Computed values

Formula & Symmetry & System & Method & Average volume per atom [Å³/atom] & measured \\
\hline
2H-YCuO2 & P63/mmc & -0.8% biaxial strain in the (10-10) plane & PET-OMat-S (machine-learned potential) & 15.4 & - \\
Bi2Te3-type indium sesquitelluride & - & -1.2% uniaxial strain along [0001] & rVV10 & 32.0 & unstrained In2Te3 (F-43m): volume = 35.18 Å³/atom (diffraction) \\
PbSb2O6-type CaSb2O6 & P-31m & - & PBEsol & 13.5 & volume = 13.27 Å³/atom (294 K, diffraction) \\
Mg5HgS2Se2Te2 & P1 & - & PBEsol & 27.4 & - \\
TaNbSi4 & Cm & - & PET-MAD-S 1.6 (machine-learned potential) & 16.2 & - \\
KLiO & F$\bar{4}$3m, No. 216 & - & MACE-MPA-0+D3(BJ) (machine-learned potential) & 16.3 & - \\
magnesium metastannate & P2$_{1}$/m, No. 11 & - & rVV10 & 14.1 & - \\
Sr$_{2}$ZnO$_{2}$Br$_{2}$ & C2/m, No. 12 & - & LDA & 20.4 & - \\
LiZrNO & P$\bar{6}$m2, No. 187 & - & PET-MAD-S 1.6 (machine-learned potential) & 12.2 & - \\
Y$_{2}$Fe$_{4}$SiGe$_{3}$ & Amm2, No. 38 & - & PET-OMat-S (machine-learned potential) & 15.8 & - \\
GaCl$_{2}$I & C2/m, No. 12 & at 1.5 GPa & LDA & 27.7 & - \\
Nb2VC3 & P-3m1 & - & WC & 10.3 & - \\
CdPbS$_{2}$ & R3m, No. 160 & - & r²SCAN+SOC & 29.7 & - \\
Al$_{2}$Tl$_{2}$SSe$_{3}$ & P3m1, No. 156 & -1% biaxial strain in the (0001) plane & WC & 22.1 & - \\
Nb$_{3}$Mo$_{5}$ & Amm2, No. 38 & - & PBEsol & 16.1 & - \\
Ti$_{2}$TaSi$_{3}$ & Pmmm, No. 47 & - & HSE06 & 14.6 & - \\
CsCl-type PdIn & - & -2% biaxial strain in the (111) plane & PET-MAD-S 1.6 (machine-learned potential) & 17.2 & - \\
Y2NBi & P4/nmm & -2% biaxial strain in the (110) plane & HSE06 & 22.4 & - \\
MgZnHgO$_{3}$ & P2/m, No. 10 & +1% uniaxial strain along [001] & PBEsol & 11.9 & - \\
yttrium dialuminide & P6/mmm, No. 191 & +1% biaxial strain in the (0001) plane & TPSS & 20.9 & - \\
palladium & R$\bar{3}$m, No. 166 & - & GFN1-xTB (tight binding) & 15.9 & Pd (Fm-3m): volume = 14.75 Å³/atom (diffraction) \\
ScIrCoGa & F$\bar{4}$3m, No. 216 & - & PBEsol & 13.9 & - \\
copper sesquioxide & Fdd2, No. 43 & - & HSE06 & 10.0 & - \\
YInGa$_{2}$N$_{4}$ & I$\bar{4}$, No. 82 & -3.6% biaxial strain in the (001) plane & r2SCAN & 13.6 & - \\